Computed values

Q: What does DFT (r2SCAN) give for Ba at the Sr position (next to 4 Ag and 3 Ga) in Sr₂AgGa (space group Amm2) (1 in 12)?
A: The substitution energy is 0.11 eV.

Q: What does DFT (r2SCAN) give for Ti₁₂HfIn₃ (space group Imm2)?
A: The density of states within about 0.4 eV of the Fermi level is 1.088 states/eV per atom and the energy of mixing from Ti3In and Ti3Hf in the P63/mmc structure is 16.12 meV/atom.

Task: estimate the HISS result for Al at the Ni position in LaNiO₂ (space group P4/mmm) (1 in 8).
Answer: net spin moment of the cell 1.889 μB and largest spin moment on one atom 1.386 μB

Q: What does LDA (VWN) give for neutral Mg on the Ga site in MgYGaS₄ (space group Imma) (28-atom cell)?
A: The calculated widest gap near the Fermi level is 0.604 eV and the calculated gap between filled and empty levels is 0.000 eV.

Task: estimate the HSEsol result for the BaO (101̄0) surface (space group P6₃/mmc) (7.8 Å film) (remark: doubtful: it includes the strain energy of another functional's geometry).
Answer: surface energy 0.49 J/m2

Q: What does DFT (PBEsol) give for neutral interstitial H in RbScS₂O₈ (space group P3̄) (36-atom cell, from the pure elements)?
A: The formation energy is 2.33 eV.

Task: estimate the HISS result for Ba₂AuSe (space group Cmcm).
Answer: calculated band gap 0.00 eV

Task: estimate the DFT (LDA) result for Mn at the Ti position in TiGaAl (space group I4₁/amd) (1 in 8) (remark: doubtful: it includes the strain energy of another functional's geometry).
Answer: substitution energy 1.63 eV

Task: estimate the DFT (PBEsol) result for the Ba₃Ga₂Ge₂ (010) surface (space group Immm) (7.5 Å film).
Answer: surface energy 0.84 J/m2

Q: What does DFT (PBEsol) give for InAl₅P₂Bi₃As (space group P1)?
A: The energy of mixing from InAl5P2Bi4 and InAl5P2As4 in the Cm structure is 7.862 meV/atom.

Task: estimate the EV93 result for the Fr₂NiCl₆ (110) surface (space group Fm3̄m) (3.6 Å film).
Answer: ionization potential 6.17 eV

Task: estimate the r2SCAN+SOC result for a neutral Pt interstitial in PdPtGe (space group P63mc) (36-atom cell, from the pure elements) (remark: doubtful: it includes the strain energy of another functional's geometry).
Answer: formation energy 2.19 eV

Q: What does DFT (LDA) give for a neutral Se vacancy defect in Y₈As₄PSe₃ (space group R3̄m) (32-atom cell, from the pure elements) (remark: doubtful: it includes the strain energy of another functional's geometry)?
A: The formation energy is 4.71 eV.

Task: estimate the PET-MAD-S 1.6 (machine-learned potential) result for the NbVRu₂ (110) surface (space group P4/mmm) (4.1 Å film).
Answer: surface energy 2.71 J/m2

Task: estimate the DFT (r2SCAN) result for Ti substituting for Zr (site 3 of 5) in Zr12PdIn3 (space group P4/mmm) (8.33% Ti).
Answer: density of states within about 0.4 eV of the Fermi level 1.007 states/eV per atom

Task: estimate the DFT (r2SCAN) result for Cd substituting for Au in Y4AuCu2Zn (space group R-3m) (1 in 4).
Answer: lattice constant a 4.990 Å, lattice constant c 24.52 Å, mean distance from the doped site to its 8 nearest neighbours 3.122 Å and change in volume per atom 0.809 %

Task: estimate the DFT (r2SCAN) result for Pt₃Ga (space group I4/mcm).
Answer: volume 15.0 Å³/atom
As measured, Pt3Ga (P4/mbm) has a volume of 14.76 Å³/atom (diffraction).

Q: What does DFT (r2SCAN) give for Y₃CBi (space group P6₃/mmc)?
A: The lattice constant a is 6.817 Å, the lattice constant c is 6.085 Å, the density is 6.614 g/cm³, the mean distance to the nearest neighbour is 2.615 Å and the shortest distance between two atoms is 2.416 Å.

Task: estimate the hybrid DFT (HSE06) result for Sc₄S₅Se (space group C2/m).
Answer: calculated widest gap near the Fermi level 1.038 eV and calculated gap between filled and empty levels 1.038 eV

Task: estimate the hybrid DFT (HSE06) result for the (010) surface of TiPd (space group P21/m) (11.3 Å film).
Answer: calculated band gap 0.00 eV

Task: estimate the MACE-MPA-0 (machine-learned potential) result for a neutral Pd vacancy (site 1 of 4) in Ca2MnPd7P3 (space group I-4m2) (26-atom cell, from the pure elements).
Answer: formation energy 1.61 eV

Task: estimate the hybrid DFT (HSE06) result for NaZnCdInS₄ (space group Cm) (remark: doubtful: it includes the strain energy of another functional's geometry).
Answer: energy of mixing from NaCd2InS4 and NaZn2InS4 in the Cm structure 2.014 meV/atom

Q: What does optB88-vdW give for the Al₄PAsSb₂ (112̄0) surface (space group P3m1) (8.3 Å film)?
A: The electron affinity is 3.83 eV.

Q: What does DFT (PBEsol) give for Cd substituting for In in Y2IrIn (space group P4/mmm) (1 in 8)?
A: The substitution energy is 0.31 eV.

Q: What does hybrid DFT (HSE06) give for a slab cut parallel to the (100) plane of HfTaSi (about 11 Å thick (on the ordered crystal's own axes), with Zr for the outermost Ta)?
A: The work function is 3.83 eV.

Task: estimate the hybrid DFT (HSE06) result for the Sc₃Rh (110) surface (space group Pnma) (7.8 Å film).
Answer: calculated band gap 0.00 eV
In the lab, bulk Sc3Rh (phase not stated) shows a band gap of 0 eV (a metal, no gap).

Task: estimate the optB88-vdW result for Zn at the Ag position in Hf₂AgCu (space group P4mm) (1 in 8) (remark: doubtful: it includes the strain energy of another functional's geometry).
Answer: substitution energy -0.08 eV

Task: estimate the DFT (PBEsol) result for the GaGe₂Sb (110) surface (space group I4̄2d) (10.4 Å film).
Answer: density of states within about 0.2 eV of the Fermi level 0.167 states/eV per atom

Task: estimate the MS1 result for the (110) surface of Zr3Mn2Zn (space group P4/mmm) (9.0 Å film) (remark: doubtful: it includes the strain energy of another functional's geometry).
Answer: surface energy 1.95 J/m2

Q: What does hybrid DFT (HSE06) give for Se at the Te position (site 2 of 2) in SrAl₂Te₄ (space group Cccm) (1 in 24)?
A: The lattice constant a is 6.717 Å, the lattice constant b is 11.79 Å, the lattice constant c is 11.83 Å, the mean distance from the doped site to its 2 nearest neighbours is 2.423 Å and the change in volume per atom is -0.758 %.

Task: estimate the DFT (PBEsol) result for the LuVO₃ perovskite (100) surface (5.5 Å film).
Answer: work function 3.45 eV

Q: What does DFT (LDA) give for LiNbO3-type NiTiO₃ (remark: not the ground state)?
A: The largest spin moment on one atom is 1.475 μB.
Experiment gives NiTiO3 (trigonal, R-3) an ordered moment of 2.2 μB (for Ni, 4.2 K).